First-principles data

compound; space group; case; method; remark; top zone-centre optical mode [cm-1]; measured
calcium lanthanum oxide Ca2LaO3; P-3m1, #164; -; GGA-PBEsol; without LO-TO splitting; 470; -
Sc2Co3Ga intermetallic; R-3m, #166; +1% uniaxial strain parallel to [1-100]; GGA-PBEsol; without LO-TO splitting; 351; -
Sn7Ge3PbSi; P3m1, #156; at 3 GPa; r²SCAN; without LO-TO splitting; 330; -
Ta6Te3S; Amm2; -3% uniaxial strain along [010]; rVV10; without LO-TO splitting; 282; -
BaNbP2O8; C2/m, #12; +1.5% uniaxial strain parallel to [100]; GGA-PBEsol; without LO-TO splitting; 1156; -
S; Cmme, #67; at 1.5 GPa; DFT-LDA; without LO-TO splitting; 729; S (orthorhombic S8, Fddd) at ambient pressure: highest zone-centre phonon 470 cm⁻¹ (powder, Raman)
BaAu2SnO2Se2; C2, #5; -; HSE; without LO-TO splitting; 602; -
vanadium telluride VTe2; P63mc, #186; -; HSE06+D3(BJ); "doubtful; without LO-TO splitting"; 268; -
rubidium silver antimonide Rb3Ag3Sb2; R-3m, #166; -; GGA-PBEsol; without LO-TO splitting; 203; -
Sr2Hg4AlInSi2; C2, #5; -; PET-MAD-S 1.6 (machine-learned potential); without LO-TO splitting; 303; -
Ga2AlBSb4; I-42m, #121; -; r²SCAN; without LO-TO splitting; 515; -
Rb2PdOSe; Imm2, #44; sheared by +5.4% between the [010] and [001] axes; GGA-PBEsol; without LO-TO splitting; 416; -
Y2ScPt6Pd3 intermetallic; C2/m, #12; +1.5% (010) biaxial strain, out-of-plane dimension fixed; PET-MAD-S 1.6 (machine-learned potential); without LO-TO splitting; 200; -
In2AlGaP2Sb2; Cm, #8; (010) in-plane biaxial strain of -0.8%; HSE; without LO-TO splitting; 370; -
AgSc2AsSe2; I-4m2, #119; +3% uniaxial strain parallel to [100]; r²SCAN; without LO-TO splitting; 268; -
tin telluride SnTe; P63mc, #186; -; rVV10; without LO-TO splitting; 160; -